Within SevenNet-l3i5 (machine-learned potential), Ca$_{4}$Ag$_{4}$BiSb$_{3}$ (Pm) is found to have an E$_{f}$ of -0.7 eV atom⁻¹.

Within BLYP, the (110) surface of CrRh$_{4}$ (I4/m) (d$_{slab}$ = 4.2 Å) is found to have a work function of 4.0 eV.

Within DFT (PBEsol), mercury on the gallium site in ordered Li$_{2}$RhAl$_{0.25}$Ga$_{0.75}$ (P-43m) (on 1 of 6 sublattice sites) is found to have a substitution energy of 0.9 eV.

Within DFT (PBEsol), the (11-20) surface of Ti$_{2}$Fe$_{3}$Sb$_{2}$ (R3m) (d$_{slab}$ = 8.3 Å) is found to have a surface energy γ of 2.0 J m-2.

A (100)-oriented film of Fe$_{2}$Pd$_{8}$Ag (ca. 13 Å thick, in the ordered crystal's own setting, outermost Fe sites occupied by Ni) was studied in hybrid DFT (HSE06), where its DOS near E$_{F}$ (about ±0.2 eV) equals 0.358 states/eV per atom, its spin polarization near E$_{F}$ equals -39.91 % and its maximum local spin moment equals 3.796 μ_B.

Within DFT (PBEsol), Ir3Al4 (R-3m) is found to have a DOS near E$_{F}$ (about ±0.2 eV) of 0.423 states/eV per atom.

Within HISS, Y$_{2}$Pd$_{5}$Cu$_{5}$ (Pmmm) is found to have a DOS near E$_{F}$ (about ±0.4 eV) of 0.241 states/eV per atom.

The (110) surface of Ga$_{2}$PBi (I-42d) (d$_{slab}$ = 6.2 Å) was studied in WC, where its work function equals 4.6 eV.

Within optB88-vdW, a neutral Pt vacancy (next to 12 Mo) in WMo8Pt3 (P2/m) (24-atom cell) is found to have a DOS near E$_{F}$ (about ±0.4 eV) of 0.919 states/eV per atom.

Within DFT (r2SCAN), a neutral oxygen monovacancy (site 1 of 3) in trivanadium heptaoxide (Pmmn) (periodic cell with 40 atoms) is found to have a theoretical widest DOS gap near the Fermi level E$_{F}$ of 1.638 eV and a theoretical ε(lowest unoccupied) − ε(highest occupied) of 0.033 eV.

Within GW (G0W0@r2SCAN), mercury on the cadmium site in ordered Mg$_{0.5}$Cd$_{0.5}$SiP$_{2}$ (I-4) (on 1 of 4 sublattice sites) is found to have a theoretical widest DOS gap near the Fermi level E$_{F}$ of 2.142 eV and a theoretical ε(lowest unoccupied) − ε(highest occupied) of 2.142 eV.

Rhodium on the zinc site in Ag$_{2}$ZnSiO$_{4}$ (Pc) (on 1 of 4 sublattice sites) was studied in DD-RSH-CAM, where its theoretical widest DOS gap near the Fermi level E$_{F}$ equals 3.105 eV, its theoretical ε(lowest unoccupied) − ε(highest occupied) equals 3.105 eV, its total spin moment m$_{s}$ of the cell equals 3 μ_B and its maximum local spin moment equals 2.247 μ_B.

A neutral interstitial nitrogen atom in VCr$_{2}$AlB$_{4}$ (Pmmm) (periodic cell with 32 atoms) was studied in DFT (r2SCAN), where its DOS near E$_{F}$ (about ±0.4 eV) equals 0.332 states/eV per atom.

Within DFT (r2SCAN), the (001) surface of pyrite-type GeN$_{2}$ (d$_{slab}$ = 4.7 Å) is found to have a theoretical band gap of 1.5 eV.

A neutral vanadium monovacancy in Ta$_{2}$VO$_{6}$ (C2/m) (periodic cell with 36 atoms) was studied in DFT (r2SCAN) (remark: doubtful: two programs disagree under PBEsol), where its theoretical widest DOS gap near the Fermi level E$_{F}$ equals 2.207 eV.

La2Pt2Pd4B (I4/mmm) was studied in DFT (PBEsol), where its E$_{f}$ equals -0.8 eV atom⁻¹.

Within DFT (r2SCAN), Cs$_{3}$AuGe$_{4}$ (Pmmn) is found to have a V/N of 37 Å³/atom. Experiment gives it a volume of 35.69 Å³/atom (diffraction).

The (0001) surface of Pt2AuTe3 (P-3m1) (10.2 Å film) was studied in optB88-vdW, where its DOS near E$_{F}$ (about ±0.2 eV) equals 0.307 states/eV per atom.

MoB-type tungsten monoboride was studied in DFT (PBEsol), where its DOS near E$_{F}$ (about ±0.4 eV) equals 0.309 states/eV per atom.

Within hybrid DFT (HSE06), La$_{7}$Ir$_{3}$ (P6$_{3}$mc) is found to have a DOS near E$_{F}$ (about ±0.4 eV) of 0.877 states/eV per atom.

BiSb$_{3}$S$_{2}$Te$_{4}$ (Pm) was studied in r2SCAN+D3(BJ), where its E$_{f}$ equals -0.2 eV atom⁻¹.

Ti$_{3}$Nb$_{3}$Pt$_{2}$ (R32) was studied in MACE-MPA-0 (machine-learned potential), where its Hill shear modulus equals 73.53 GPa, its Young's modulus (Voigt–Reuss–Hill average) equals 197.1 GPa, its C11 equals 302.8 GPa, its C12 equals 157.4 GPa, its C13 equals 156.0 GPa and its C33 equals 303.0 GPa.

Within hybrid DFT (HSE06), the (101) surface of Nb$_{4}$AlB (P4/mcc) (d$_{slab}$ = 3.9 Å) is found to have a theoretical band gap of 0.0 eV.

ScSb$_{3}$Se$_{4}$Te$_{2}$ (Pm) was studied in r2SCAN+D3(BJ), where its theoretical band gap equals 0.8 eV.

Within DFT (r2SCAN), BeZnSiGeAs$_{4}$ (C2) is found to have a mean bond length at the Si site for 4-fold coordination of 2.371 angstrom and a mean bond length at the Ge site for 4-fold coordination of 2.434 angstrom.

Si$_{11}$Ge (C2) was studied in DFT (PBEsol), where its electron effective mass m* equals 0.20 m_0.

Within SevenNet-l3i5 (machine-learned potential), TiAg4 (I4/m) is found to have an E$_{f}$ of 0.0 eV atom⁻¹.

Within optB88-vdW, a neutral arsenic monovacancy (site 3 of 3) in Ga$_{6}$AlAs$_{5}$Sb$_{2}$ (I-4m2) (supercell size: 28 atoms, reference: pure elements) (remark: doubtful: it includes the strain energy of another functional's geometry) is found to have a formation enthalpy of 2.4 eV.

Within DFT (r2SCAN), Sc3In2AlN6 (P-3m1) is found to have a unit-cell parameter a of 3.194 angstrom and a c-axis lattice parameter of 15.42 angstrom.

Within r2SCAN-L, Ag4Au5Cu6 (R3) is found to have a V/N of 17 Å³/atom.

Within hybrid DFT (HSE06), a neutral As vacancy in Al4P2AsSb (Amm2) (32-atom cell) is found to have a theoretical widest DOS gap near the Fermi level E$_{F}$ of 0.400 eV, a theoretical ε(lowest unoccupied) − ε(highest occupied) of 0.400 eV, a total spin moment m$_{s}$ of the cell of 0.997 μ_B and a maximum local spin moment of 0.054 μ_B.

Within AM05, ScAl$_{5}$As$_{5}$Se (P1) (remark: doubtful: it includes the strain energy of another functional's geometry) is found to have an E$_{f}$ of -0.4 eV atom⁻¹.